Simulation summary

hexagonal In3Ir2Ti3 (#189), Sc at the Ti position, 1 out of 9 / r²SCAN+SOC / density of states within about 0.4 eV of the Fermi level: 0.423 states/eV per atom
TiMnS4 (P2/m), sheet, 2 layers / r²SCAN+rVV10 / largest spin moment on one atom: 3.043 μB / density of states within about 0.2 eV of the Fermi level: 0.078 states/eV per atom / spin polarisation near the Fermi level: 67.00 %
hexagonal CoIrNb (#194) / r2SCAN / volume: 13.8 Å³/atom
t-HfO2 / HSE06 / volume: 11.1 Å³/atom; vs measured: HfO2 (P21/c): volume 11.53 Å³/atom (diffraction)
tetragonal Ga2BAs3 (#119), (100) facet, film thickness 9.4 Å / HSE06 / electron affinity: 4.42 eV
GeGaBiSe (P3m1) / HSE12s / calculated band gap: 0.56 eV
orthorhombic Al5Ru6P (#71) / r²SCAN+D3(BJ)-ATM / density of states within about 0.4 eV of the Fermi level: 0.546 states/eV per atom
rhombohedral GaS (#166), Al at the S position, 1 out of 26 / r²SCAN+rVV10 / lattice constant a: 3.619 Å / lattice constant c: 22.89 Å / mean distance from the doped site to its 3 nearest neighbours: 2.456 Å / change in volume per atom: 0.080 %
tetragonal Co3Mn (#139), (100) facet, film thickness 5.2 Å / MACE-MPA-0 (machine-learned potential) / surface energy: 2.34 J/m2
RbAu2AsS4 (I222), (001) surface, 8.6 Å film / HSE06 / electron affinity: 3.42 eV
Ti6VRh5 (C2/m) / HSE06 / density of states within about 0.4 eV of the Fermi level: 0.548 states/eV per atom
orthorhombic Ag2SeO4 (#70), Zn at the Ag position, 1 out of 8 / r2SCAN / lattice constant a: 5.784 Å / lattice constant b: 10.72 Å / lattice constant c: 12.80 Å / change in volume per atom: -4.244 %
tetragonal Zn2CdMgO4 (#82), Cu at the Cd position, 1 out of 5 / r2SCAN / lattice constant a: 4.705 Å / lattice constant c: 9.070 Å / mean distance from the doped site to its 4 nearest neighbours: 1.982 Å / change in volume per atom: -1.870 %
orthorhombic SnCdPbTe3 (#44), (010) facet, film thickness 6.3 Å / r2SCAN / electron affinity: 3.94 eV
rhombohedral TaFeMg2O6 (#146), Cl at the O position (site 1 of 2), doped with 16.7% chlorine / r2SCAN (remark: not the ground state) / lattice constant a: 5.406 Å / lattice constant c: 15.28 Å / mean distance from the doped site to its 4 nearest neighbours: 2.630 Å / change in volume per atom: 19.08 %
Ni3C (R-3c), S substituting for C, 1 in 8 / r²SCAN+rVV10 / substitution energy: 0.09 eV
hexagonal SrAs (#187), (11-20) facet, film thickness 7.2 Å / PBEsol / work function: 2.90 eV
tetragonal NiBa2N2 (#139), (001) facet, film thickness 12.6 Å / HSE06 / mean distance to the nearest neighbour: 2.177 Å / distance between the film's outermost nuclei: 10.32 Å / shortest distance between two atoms: 1.738 Å
tetragonal CuNi8 (#139), (110) facet, film thickness 10.4 Å / MEAM (force field) / surface energy: 1.92 J/m2
Ti5Ge3 (P63/mcm), Li substituting for Ge, 8.33% Li / r2SCAN / density of states within about 0.4 eV of the Fermi level: 0.719 states/eV per atom
orthorhombic PtZrSi2 (#63), As at the Si position (3-fold site), 1 out of 36 / SevenNet-l3i5 (machine-learned potential) / substitution energy: 0.78 eV
cubic ZnFe4W (#216), Mn at the Fe position, 1 out of 16 / r2SCAN / substitution energy: 0.06 eV
rhombohedral AlCsC2O6 (#148), neutral native Al interstitial, 40-atom cell, chemical potentials of the pure elements / HSE06 / formation energy: 3.09 eV
cubic BiPtHf6 (#200), neutral Bi vacancy, 32-atom cell, chemical potentials of the pure elements / rev-vdW-DF2 (remark: doubtful: it includes the strain energy of another functional's geometry) / formation energy: 3.00 eV